Computed values

Q: What does PBEsol give for rhombohedral Na3AuS2 (R-3c)?
A: The E_form is -0.89 eV/atom.

Task: estimate the MACE-MPA-0 (machine-learned potential) result for rhombohedral PdNi2Sn4 (R-3m).
Answer: E_form -0.29 eV/atom

Task: estimate the HSE06 result for orthorhombic Gd3Pd2Rh4In3 (Imm2).
Answer: E_form -0.86 eV/atom

Task: estimate the PET-MAD-S 1.6+D3(BJ) (machine-learned potential) result for InAlSSe (Pm).
Answer: E_form -0.80 eV/atom

Task: estimate the SCAN+rVV10 result for trigonal ZrMoS2Te2 (P3m1).
Answer: E_form -0.84 eV/atom

Q: What does TM give for orthorhombic La4Se3S3 (Pmc2_1) (remark: doubtful: it includes the strain energy of another functional's geometry)?
A: The E_form is -2.22 eV/atom.

Q: What does r2SCAN+D3(BJ) give for trigonal AlSbSiS (P3m1)?
A: The E_form is -0.41 eV/atom.

Task: estimate the HSE06 result for monoclinic CaLaMg4As4 (C2/m) (remark: doubtful: it includes the strain energy of another functional's geometry).
Answer: E_form -1.08 eV/atom

Q: What does LAK give for cubic Pt7Cu (Fm-3m)?
A: The E_form is -0.09 eV/atom.

Q: What does rMS-RPBEl give for tetragonal HfSiO4 (I-4m2)?
A: The E_form is -2.99 eV/atom.
Experimentally, HfSiO4 (I41/amd) has a formation enthalpy of -2050 kJ/mol (powder, 298 K, drop solution calorimetry).

Q: What does PBEsol give for tetragonal Nb2RuNiSn2 (I-42d)?
A: The E_form is -0.31 eV/atom.

Task: estimate the MS-PBEl result for La2AsBi (R-3m).
Answer: E_form -1.36 eV/atom